Calculated properties

Task: estimate the DFT-HSE06 result for CdZn₂As₂ (P4₂/nmc).
Answer: theoretical least direct gap 0.81 eV

Q: What does DFT-r2SCAN give for NaI (sodium iodide) (P6₃/mmc)?
A: The theoretical least direct gap is 4.19 eV.
When NaI (Fm-3m) is measured, the band gap is 5.9 eV (300 K, Tl-activated scintillator).

Task: estimate the DFT-HSE06 result for MnAl₃Sb₃Se (Pmm2).
Answer: theoretical least direct gap 1.52 eV, density 4.24 g/cm³ and energy above competing phases 56 meV/atom

Q: What does DFT-HSE06 give for Rb₃Y₂ScSe₃S₃ (C2/m)?
A: The theoretical least direct gap is 3.21 eV.

Task: estimate the DFT-HSE06 result for zinc-blende CdTe (F-43m).
Answer: theoretical least direct gap 1.56 eV
Measurements on it find a band gap of 1.4 eV (zincblende).

Q: What does DFT-HSE06 give for Sr₂AuO₃ (Cmcm)?
A: The theoretical least direct gap is 3.06 eV and the theoretical band gap with spin-orbit coupling is 2.85 eV.

Q: What does r²SCAN+rVV10 give for YScBr₄Cl₂ (C2/m)?
A: The theoretical least direct gap is 3.17 eV.

Q: What does r²SCANh give for MgNiO₂ (P4/mmm)?
A: The theoretical least direct gap is 4.29 eV, the density is 5.26 g/cm³ and the energy above competing phases is -4 meV/atom.

Q: What does DFT-HSE06 give for Bi₂BeB₂O₇ (P4̄2₁m)?
A: The theoretical least direct gap is 3.90 eV.

Task: estimate the DFT-HSE06 result for Al₂TiO₅ (aluminium titanate) (Pnnm).
Answer: theoretical least direct gap 5.67 eV, density 3.24 g/cm³ and energy above competing phases 89 meV/atom
When Al2TiO5 (Cmcm) is measured, the density is 3.68 g/cm³.

Q: What does DFT-HSE06 give for TlAgSc₂Te₄ (Cmcm)?
A: The theoretical least direct gap is 0.98 eV.

Q: What does DFT-HSE06 give for LaCu₃Mo₆As₂S₆ (R3̄)?
A: The theoretical least direct gap is 0.53 eV.

Task: estimate the DFT-HSE06 result for GaSiAsSe (R3m).
Answer: theoretical least direct gap 1.87 eV

Q: What does DFT-HSE06 give for MgAl₂Se₄ (R3̄m)?
A: The theoretical least direct gap is 2.05 eV.

Task: estimate the DFT-HSE06 result for In₃AlS₆ (R3).
Answer: theoretical least direct gap 2.07 eV

Q: What does DFT-HSE06 give for Cs₈In₂₇Sb₁₉ (R3)?
A: The theoretical least direct gap is 0.55 eV.

Q: What does DFT-HSE06 give for HgCd₂ZnAs₄ (P2₁)?
A: The theoretical least direct gap is 0.72 eV, the density is 7.10 g/cm³ and the energy above competing phases is 70 meV/atom.

Task: estimate the r²SCAN+rVV10 result for In₅Al₄P₉ (I4̄m2).
Answer: theoretical least direct gap 1.93 eV

Task: estimate the DFT-HSE06 result for RbCu3Sc2Te5 (Cmcm).
Answer: theoretical least direct gap 1.08 eV

Q: What does DFT-HSE06 give for Ra6TmAc(BO3)6 (R-3) (remark: 4f levels left out)?
A: The theoretical least direct gap is 5.66 eV and the theoretical band gap with spin-orbit coupling is 5.56 eV.

Task: estimate the DFT-HSE06 result for Si₂TeS₃ (P2₁).
Answer: theoretical least direct gap 3.04 eV and theoretical band gap with spin-orbit coupling 2.93 eV

Q: What does DFT-HSE06 give for NiAs-type vanadium monotelluride?
A: The theoretical least direct gap is 1.16 eV.

Task: estimate the DFT-HSE06 result for CuNb₃O₈ (P2₁/c).
Answer: theoretical least direct gap 1.86 eV
Measurements on it find a smallest direct gap of 1.45 eV (powder, optical absorption edge).

Q: What does r²SCAN+U give for NaNi₂O₄ (Pmmn)?
A: The theoretical least direct gap is 0.63 eV.